{"formula": "B6N5As", "sg": "Cm", "case": "at 12 GPa", "xc": "HSE06@PBE", "calculated smallest direct gap [eV]": 2.162}
{"formula": "cadmium iodide", "case": "atomically thin sheet", "xc": "r2SCAN meta-GGA", "calculated smallest direct gap [eV]": 3.118}
{"formula": "NaPSeTe", "sg": "R3m", "xc": "HSE06@PBE", "calculated smallest direct gap [eV]": 1.486}
{"formula": "cubic perovskite rubidium niobate", "case": "on the lattice of KNbO3", "xc": "GW (G0W0 from PBE)", "calculated smallest direct gap [eV]": 2.861}
{"formula": "rutile-type silica", "case": "+2.25% shear strain between [110] and [001]", "xc": "HSE06@PBE", "calculated smallest direct gap [eV]": 7.508, "experiment": "unstrained SiO2 (P42/mnm): optical gap 8.75 eV (single crystal, 290 K, optical absorption threshold)"}
{"formula": "BiNbCl8", "sg": "C2/m", "case": "on the lattice of BiNbBr8", "xc": "DFT (PBE)", "calculated smallest direct gap [eV]": 0.686}
{"formula": "ordered Sc₀.₅Al₀.₅N", "sg": "Pna2₁", "xc": "DFT (PBEsol)", "calculated smallest direct gap [eV]": 2.558}
{"formula": "CuBiOTe", "sg": "P4/nmm", "case": "+0.5% biaxial strain in the (001) plane", "xc": "r2SCAN meta-GGA", "remark": "doubtful: the gap is so narrow that the bands may be crossed or inverted", "calculated smallest direct gap [eV]": 0.292}
{"formula": "barium hafnium titanium oxide Ba₃HfTi₂O₉", "sg": "Pmm2", "case": "+1.6% uniaxial strain along [010]", "xc": "DFT (PBEsol)", "calculated smallest direct gap [eV]": 2.423}
{"formula": "marcasite-type ruthenium diarsenide", "sg": "Pnnm", "case": "+1% biaxial strain in the (001) plane", "xc": "r2SCAN meta-GGA", "calculated smallest direct gap [eV]": 0.935}
{"formula": "SnPbSi₂Ge₄", "sg": "I-4", "case": "-1% biaxial strain in the (001) plane", "xc": "HSE06 hybrid DFT", "calculated smallest direct gap [eV]": 0.693}
{"formula": "AlBN₂", "sg": "P3m1", "case": "+3% biaxial strain in the (0001) plane", "xc": "r2SCAN meta-GGA", "calculated smallest direct gap [eV]": 4.756}
{"formula": "ordered Ga₀.₅Al₀.₅N", "sg": "P4/mmm", "xc": "DFT (PBEsol)", "calculated smallest direct gap [eV]": 2.221}
{"formula": "Sc2InGaO6", "sg": "R3", "xc": "HSE06 hybrid DFT", "calculated smallest direct gap [eV]": 5.120}
{"formula": "SnSiO4", "sg": "Pnc2", "xc": "DFT (PBE)", "calculated smallest direct gap [eV]": 2.527}
{"formula": "cubic perovskite lead metastannate", "case": "at 5 GPa", "xc": "GW (G0W0 from LDA)", "calculated smallest direct gap [eV]": 4.679, "experiment": "PbSnO3 (Fd-3m) at ambient pressure: band gap 2.8 eV (powder, UV-vis diffuse reflectance)"}